DFT results

In the lab, ZnSiAs2 (I-42d) shows a band gap of 1.7 eV. When chalcopyrite ZnSiAs₂ [I4̄2d] is calculated with DFT (LDA), the calculated VBM–CBM gap is 0.99 eV.
When monoclinic Na₂CdGe₂S₆ [Cc] (on the r2SCAN structure) is calculated with G0W0 from PBE, the calculated VBM–CBM gap is 3.77 eV.
In the lab, BiSeI (Pnma) shows a band gap of 1.29 eV (powder, diffuse reflectance). We ran QSGW on BiSeI [Pnma] (on the r2SCAN+rVV10 structure) and found that its calculated VBM–CBM gap is 2.61 eV.
As measured, BaSe (Fm-3m) has a band gap of 3.42 eV (NaCl structure, 2 K, indirect, X-Gamma). When rock salt BaSe is calculated with r2SCAN0, the calculated VBM–CBM gap is 3.73 eV.
Measurements on Ca12Al14O33 (I-43d) find a band gap of 6.5 eV (undoped insulator, to cage conduction band). When tetragonal Ca₁₂Al₁₄O₃₃ (calcium aluminum oxide) [I4̄] (on the r2SCAN structure) is calculated with DD-RSH-CAM, the calculated VBM–CBM gap is 5.17 eV.
When 1T-VSe₂ is calculated with r2SCANh, the calculated VBM–CBM gap is 0.00 eV.
In the lab, Tl2Cu2SnS4 (Ibam) shows a band gap of 1.4 eV (powder). We ran r2SCANh on Tl2Cu2SnS4 [Ibam] (on the r2SCAN structure) and found that its calculated VBM–CBM gap is 1.00 eV.
Experimentally, In(OH)3 (Im-3) has a band gap of 5.15 eV. When rhombohedral In(OH)₃ [R3̄] (on the r2SCAN structure) is calculated with DD-RSH-CAM with spin-orbit coupling, the calculated VBM–CBM gap is 6.75 eV.
Measurements on CuAlSe2 (I-42d) find a band gap of 2.7 eV. When chalcopyrite CuAlSe2 [I-42d] is calculated with DFT-PBE, the calculated VBM–CBM gap is 0.84 eV.
When zircon-type TbVO₄ is calculated with AM05 (remark: 4f levels left out), the calculated VBM–CBM gap is 2.95 eV.
As measured, Ba3GeS5 (Pnma) has a band gap of 3.0 eV (orthorhombic, single crystal). When orthorhombic Ba₃GeS₅ [Pnma] (on the r2SCAN+rVV10 structure) is calculated with HISS, the calculated VBM–CBM gap is 3.62 eV.
We ran LC-ωPBE on antifluorite K₂S (on the r2SCAN+rVV10 structure) and found that its calculated VBM–CBM gap is 8.26 eV.
When chalcopyrite TlCuSe₂ (on the r2SCAN structure) is calculated with DFT-HSE06, the calculated VBM–CBM gap is 0.00 eV.
Experiment gives Bi2Fe4O9 (Pbam) a band gap of 2.1 eV (approximate value). When Bi2Fe4O9 [Pbam] (on the r2SCAN+U structure) is calculated with LC-ωPBE, the calculated VBM–CBM gap is 8.86 eV.
We ran CAM-B3LYP on hexagonal Pr₃Ga₃Ge₂O₁₀S₃ [P6̄2c] (on the r2SCAN structure) (remark: 4f levels left out) and found that its calculated VBM–CBM gap is 7.54 eV.
When Nd4InSbS9 (tetragonal) is measured, the band gap is 2.12 eV. When tetragonal Nd₄InSbS₉ [P4₃2₁2] is calculated with r2SCAN0 (remark: 4f levels left out), the calculated VBM–CBM gap is 4.08 eV.
As measured, BeSe (F-43m) has a band gap of 4.2 eV. When zinc blende BeSe [F4̄3m] (on the r2SCAN structure) is calculated with r2SCAN0, the calculated VBM–CBM gap is 4.46 eV.
When tetragonal BaC₂ [I4/mmm] is calculated with DFT-PBE, the calculated VBM–CBM gap is 1.63 eV.
When CaSiN2 (Pbca) is measured, the optical gap is 4.16 eV (orthorhombic, approximate value, diffuse reflection spectrum). We ran HSEsol on orthorhombic CaSiN₂ and found that its calculated VBM–CBM gap is 4.78 eV.
When Sm2O3 (B-form, C2/m) is measured, the optical gap is 5.04 eV (film, 298 K, UV absorption edge). When Sm2O3 [C2/m] is calculated with RPBE (remark: 4f levels left out), the calculated VBM–CBM gap is 3.79 eV.
In experiments on CeN (Fm-3m), the band gap is 0 eV (a metal, no gap). We ran DFT-PBEsol on rock salt CeN and found that its calculated VBM–CBM gap is 0.00 eV.
In experiments on CoAs3 (Im-3), the band gap is 0.25 eV (thermal gap, approximate). When skutterudite CoAs₃ (on the r2SCAN structure) is calculated with GLLB-SC, the calculated VBM–CBM gap is 0.00 eV.
When GaV4S8 (F-43m) is measured, the band gap is 0.26 eV (cubic lacunar spinel, single crystal, 300 K, infrared reflectivity). When cubic GaV₄S₈ (gallium vanadium sulfide) [F4̄3m] (on the r2SCAN structure) is calculated with HLE17, the calculated VBM–CBM gap is 0.00 eV.
We ran HSEsol on Pd(IO3)2 [Pbca] and found that its calculated VBM–CBM gap is 2.93 eV.